Compound & Space group & System & Method & Remark & Result & experiment \\
\hline
AgP2 & P21/c & - & PBEsol & - & V/N 18 Å³ per atom & volume = 18.76 Å³/atom (diffraction) \\
MnP-type IrSi & Pnma & (001) surface, 12.6 Å film & revPBE & - & electron work function 4.7 eV & IrSi (Pnma): work function = 5.08 eV (photoemission in UHV) \\
TiSn$_{2}$Se$_{6}$ & R-3 & neutral tin vacancy defect, supercell of 36 atoms & r²SCAN+rVV10 & - & density of states N(E) averaged over approximately E$_{F}$ ± 0.4 eV 0.476 states/eV per atom & - \\
In$_{2}$Al$_{3}$P$_{5}$ & Cm & neutral phosphorus vacancy defect (site 1 of 3), supercell of 30 atoms & PBEsol & doubtful: the moment doesn't fit the electron count, so bands are partly filled on this k-mesh & net spin magnetic moment per cell 0.557 μ_B; maximum atom-resolved spin moment 0.031 μ_B & - \\
BN & - & 2D form, +1.6% in-plane biaxial strain & HSE06@PBE & - & valence band maximum below the vacuum level 6.7 eV & - \\
Au$_{3}$PS$_{3}$ & R3c & - & PBEsol & - & cell parameter a 10.49 Å; c 8.974 Å & - \\
Sn$_{2}$Ge$_{5}$Si & P3m1 & antimony-on-silicon substitution, 1/4 substitution & optB88-vdW & - & computed E$_{gap}$ (HOMO-LUMO) 0.000 eV & - \\
krutaite (CuSe$_{2}$) & - & (001) slab, film thickness 9.1 Å & PET-OMat-S (machine-learned potential) & - & surface energy σ 0.1 J m⁻² & - \\